We ran LDA (VWN) on O<sub>3</sub>SrZn<sub>2</sub> [Immm, orthorhombic] and found that its calculated VBM–CBM gap is 1.3 eV. When AlInN<sub>4</sub>Sc<sub>2</sub> [P2/m, monoclinic] ([100] axis strained uniaxially by +1.2%) is calculated with HSE06, the calculated VBM–CBM gap is 2.6 eV. We ran HISS on BaTa<sub>2</sub>O<sub>6</sub> (barium metatantalate) [P-31m, trigonal] (ε<sub>biax</sub> = -1.5% in the (11-20) plane) and found that its calculated VBM–CBM gap is 6.7 eV. When unstrained BaTa2O6 (orthorhombic) is measured, the band gap is 4.1 eV. When Y3Sc2InN6 [P2/m] is calculated with r2SCAN, the calculated VBM–CBM gap is 1.0 eV. When AsBaISr [R3m, rhombohedral] (at the lattice parameters of BaSrSbI) is calculated with r2SCAN+SOC, the calculated VBM–CBM gap is 1.9 eV. We ran PBEsol on AlKSeTe [I2<sub>1</sub>2<sub>1</sub>2<sub>1</sub>, orthorhombic] ([010] axis strained uniaxially by +1.2%) and found that its calculated VBM–CBM gap is 2.3 eV. When Sr2YNbO6 [C2/m] (on the lattice of Sr2ScNbO6) is calculated with rSCAN, the calculated VBM–CBM gap is 4.0 eV. Measurements on unstrained Sr2YNbO6 (P21/c) find a band gap of 3.9 eV (powder, diffuse reflectance). We ran PBEsol on Au<sub>3</sub>Cu<sub>5</sub> [Cmmm, orthorhombic] and found that its calculated VBM–CBM gap is 0.0 eV.